Computed values

Calculations on BiCaO2I [P21/m] with G0W0 with spin-orbit coupling yield a calculated band gap of 4.2 eV.

With PBE, we obtain for Hg2Ge2B4O11 [C2] a calculated band gap of 3.8 eV.

With r2SCAN, we obtain for Pt4Sc9Ge [P63/mmc] a calculated band gap of 0.0 eV.

With PBE, we obtain for EuCs2SiTe4 [I-42m] a calculated band gap of 0.1 eV.

Calculations on SiB2O5 [Pnn2] (NSP calculation) with PBE yield a calculated band gap of 5.7 eV.

With rev-vdW-DF2, we obtain for Ca2Ba2LiN3 [P3m1] a calculated band gap of 0.0 eV.

Calculations on MoGaFe2O6 [R3] with HSE06 yield a calculated band gap of 1.1 eV.

With PBE, we obtain for CoPS [Pca21] a calculated band gap of 1.1 eV. In experiments on CoPS (pyrite-type derivative, tetragonal), the band gap is 0.4 eV (298 K).

Calculations on In3MnP3Se [R3m] with HSE06 yield a calculated band gap of 1.4 eV.

Calculations on Cd2MgS3 [Cmc21] with HSE06 with spin-orbit coupling yield a calculated band gap of 3.0 eV.

With DD-r2SCANH, we obtain for NaBF4 [P-4] a calculated band gap of 15.1 eV.

With HSE06, we obtain for γ-Na2BeF4 [Pnma] a calculated band gap of 9.3 eV.

With DD-r2SCANH, we obtain for LiBO2 [P41212] a calculated band gap of 11.9 eV. When LiBO2 (P21/c) is measured, the optical gap is 7.56 eV (vacuum-UV transmission cutoff).

With HSE06, we obtain for HgPtRb2 [Fm-3m] a calculated band gap of 0.1 eV.

With r2SCAN+U, we obtain for CdCl2-type NiCl2 [R-3m] a calculated band gap of 3.2 eV. Experimentally, NiCl2 (R-3m) has a band gap of 4.7 eV (single crystal, 100 K, photoconductivity).

With HSE06, we obtain for Be3Tl2S4 [Ibam] a calculated band gap of 1.9 eV.